Ga3SbAs2 (space group P3m1), Pb substituting for Ga (next to 3 As and 1 Sb), 16.7% Pb by DFT-PBE -> lattice constant a 4.265 Å, lattice constant c 10.64 Å, mean distance from the doped site to its 4 nearest neighbours 2.858 Å, change in volume per atom 7.591 %
PtAgCuIn (space group Pmmm) by DFT-PBE -> lattice constant a 3.982 Å, lattice constant b 3.989 Å, lattice constant c 4.178 Å
rhombohedral lithium tantalum niobium oxide (Li₂TaNbO₆) (space group R-3), titanium-for-niobium substitution, site fraction 1/4 by DFT-PBEsol -> lattice constant a 5.148 Å, lattice constant c 13.71 Å, mean distance from the doped site to its 6 nearest neighbours 1.961 Å, change in volume per atom -0.779 %
zinc-blende InSb (space group F-43m), Sn substituting for In, 1 in 16 by DFT-PBE -> lattice constant a 6.656 Å, mean distance from the doped site to its 4 nearest neighbours 2.902 Å, change in volume per atom 0.736 %
monoclinic ordered Hf₀.₅Zr₀.₅O₂ (space group Pc) by DFT-PBE -> lattice constant a 5.105 Å, lattice constant b 5.075 Å, lattice constant c 5.295 Å, density 8.079 g/cm³, mean distance to the nearest neighbour 2.072 Å, β of the conventional cell 90.20 °
cubic potassium bismuth niobium oxide (K₂BiNbO₆) (space group Fm-3m), molybdenum-for-bismuth substitution, site fraction 1/4 by DFT-r2SCAN -> lattice constant a 8.190 Å, mean distance from the doped site to its 6 nearest neighbours 1.965 Å, change in volume per atom 1.161 %
BC8 germanium, substitutional antimony impurity, 12.5% Sb substitution by DFT-PBEsol -> lattice constant a 7.081 Å, mean distance from the doped site to its 4 nearest neighbours 2.729 Å, change in volume per atom 5.749 %
VPtSe2Te2 (space group Pm) by PBE+D3(BJ) -> lattice constant a 5.789 Å, lattice constant b 3.736 Å, lattice constant c 6.090 Å
Hg3O2Cl2 (space group P21/c) by DFT-PBE -> lattice constant a 6.454 Å, lattice constant b 7.097 Å, lattice constant c 6.983 Å, density 7.976 g/cm³, mean distance to the nearest neighbour 2.307 Å, β of the conventional cell 113.5 ° [experiment: density = 8.53 g/cm³ (monoclinic, black form)]
calcium zirconium silicide (CaZrSi₂), (010) surface slab, approximately 8 Å thick, indexed in the unit cell of the ordered structure by DFT-PBE -> lattice constant a 3.757 Å, lattice constant b 10.45 Å, mean distance to the nearest neighbour 2.640 Å, height between the outermost atoms 6.842 Å
trigonal ordered Ge₀.₆₂₅Si₀.₃₇₅ (space group P3m1) by DFT-PBE -> lattice constant a 3.987 Å, lattice constant c 13.07 Å
hexagonal tantalum tungsten sulfide (TaWS₄) (space group P-6m2), aluminum-for-tungsten substitution, site fraction 1/4 by rev-vdW-DF2 -> lattice constant a 3.279 Å, lattice constant c 12.20 Å, mean distance from the doped site to its 6 nearest neighbours 2.441 Å, change in volume per atom 1.535 %
hexagonal Fe₂Se₃O₉ (space group P6₃/m) by DFT-r2SCAN (remark: not the ground state) -> lattice constant a 7.902 Å, lattice constant c 7.345 Å [experiment: a = 7.872, c = 7.326 Å (293 K, diffraction)]
orthorhombic ordered Sn₀.₅Si₀.₅O₂ (space group Cmmm) by DFT-PBEsol -> lattice constant a 6.275 Å, lattice constant b 6.437 Å, lattice constant c 2.956 Å, density 5.862 g/cm³, mean distance to the nearest neighbour 1.839 Å, shortest distance between two atoms 1.761 Å
orthorhombic tungsten molybdenum germanide (WMo₂Ge₆) (space group C222) by DFT-PBE -> lattice constant a 4.850 Å, lattice constant b 8.381 Å, lattice constant c 6.812 Å
tetragonal potassium nickel selenide (KNi₂Se₂) (space group I4/mmm) by DFT-PBEsol -> lattice constant a 3.872 Å, lattice constant c 12.76 Å [experiment: a = 3.909, c = 13.412 Å (300 K, diffraction)]
WC-type VN (space group P-6m2) by DFT-PBEsol -> lattice constant a 2.712 Å, lattice constant c 2.624 Å, density 6.453 g/cm³, mean distance to the nearest neighbour 2.043 Å, shortest distance between two atoms 2.043 Å [experiment: VN (rock-salt (B1), Fm-3m): density = 6.13 g/cm³ (theoretical density from lattice constant)]
trigonal magnesium indium hafnium oxide (MgIn₂HfO₆) (space group P-3m1), antimony-for-magnesium substitution, site fraction 1/4 by DFT-r2SCAN -> lattice constant a 3.503 Å, lattice constant c 12.17 Å, mean distance from the doped site to its 6 nearest neighbours 2.341 Å, change in volume per atom 2.119 %
monoclinic W₂MoGe₃Si₃ (space group Cm) by DFT-PBE -> lattice constant a 12.32 Å, lattice constant b 4.648 Å, lattice constant c 4.653 Å, density 9.720 g/cm³, mean distance to the nearest neighbour 2.626 Å, β of the conventional cell 101.0 °
full-Heusler VFe₂Sn by DFT-PBEsol (remark: not the ground state) -> lattice constant a 5.901 Å [experiment: a = 5.959 Å (diffraction)]
BaSi (barium monosilicide), (001) surface slab, around 10 Å in thickness by DFT-PBEsol -> lattice constant a 4.975 Å, lattice constant b 11.95 Å, mean distance to the nearest neighbour 2.873 Å, height between the outermost atoms 8.851 Å
TiCo2Al (space group P4/mmm), Fe substituting for Al, 12.5% Fe by DFT-PBE -> lattice constant a 4.110 Å, lattice constant c 2.933 Å, mean distance from the doped site to its 8 nearest neighbours 2.508 Å, change in volume per atom 0.013 %
rock-salt titanium nitride (space group Fm-3m), vanadium-for-titanium substitution, site fraction 1/16 by DFT-PBE -> lattice constant a 4.241 Å, mean distance from the doped site to its 6 nearest neighbours 2.118 Å, change in volume per atom -0.551 %
SrPbTi2O6 (space group P4mm), Ta substituting for Ti, 25% Ta by DFT-PBE -> lattice constant a 5.649 Å, lattice constant c 3.999 Å, mean distance from the doped site to its 5 nearest neighbours 1.995 Å